First-principles data

VRh3 [Pm-3m], -1.2% uniaxial strain along [001]
functional: HSE06 hybrid DFT
volume: 13.1 Å³ per atom
experiment: unstrained VRh3 (Pm-3m): volume = 13.55 Å³/atom (diffraction)

KNaAl₂Si₂ [P4mm]
functional: MACE-MPA-0 (machine-learned potential)
volume: 22.9 Å³ per atom

Cu₂SiSe₃ [Cc]
functional: r²SCAN+SOC
volume: 20.7 Å³ per atom

ZrCu2Ni2Ga [Imm2]
functional: PET-OMat-S (machine-learned potential)
volume: 13.5 Å³ per atom